Computed values

When Cs2ThCl6 (space group Fm-3m) is calculated with PBEsol0, the mean atomic volume is 34.0 Å³ per atom. Measurements on Cs2ThCl6 (P-3m1) find a volume of 33.68 Å³/atom (diffraction).
When WMnFeGa (space group P4_222) (under 15 GPa) is calculated with LDA, the theoretical energy gap is 0.00 eV.
We ran LDA on Nb2RuPt3Si4 (space group P-4m2) (under 15 GPa) and found that its mean density of states in a window of roughly ±0.2 eV centred on E_F is 0.520 states/eV per atom.
When Sr2ZnPBi (space group Cmc21) is calculated with PET-MAD-S 1.6+D3(BJ) (machine-learned potential), the arithmetic mean of the Voigt and Reuss shear moduli is 25.73 GPa, the VRH Young's modulus is 64.31 GPa, the Hill-averaged Poisson ratio is 0.249, the longitudinal wave speed c_L in a polycrystal is 3.700 km/s, the speed of sound (shear waves, polycrystal) is 2.138 km/s and the Debye temperature (elastic) is 231.7 K.